crystal, space group, case, experiment, functional, remark, result
AlFe2Si, Fm-3m, "(110) surface, 3.9 Å film", -, GGA-PBE, doubtful: it includes the strain energy of another functional's geometry, surface energy 2.31 J/m2
PtGe2, Pnnm, "(100) surface, 14.4 Å film", -, GGA-PBEsol, -, surface energy 1.69 J/m2
HfZrTiN3, P3m1, "neutral Ti vacancy, 24-atom cell, from the pure elements", -, GGA-PBEsol, -, formation energy 3.59 eV
Sc3BTl, "Pm-3m, #221", -, volume 18.47 Å³/atom (diffraction), GGA-PBEsol, -, average volume per atom 19.9 Å³ per atom
Ba2PdO3, Immm, "(100) surface, 3.9 Å film", -, GGA-PBE, -, IP 1.74 eV
H2Cd2O2BrCl, "P3m1, #156", "(11-20) facet, 5.5 Å film", -, HSE, -, IP 7.89 eV
Al4P3Sb, R3m, "(11-20) surface, 4.0 Å film", -, GGA-PBEsol, -, IP 5.74 eV
SiGe, "Pmma, #51", "Si_i[0], 32-atom cell, Si-rich", -, MACE-MPA-0 (machine-learned potential), -, formation energy 2.79 eV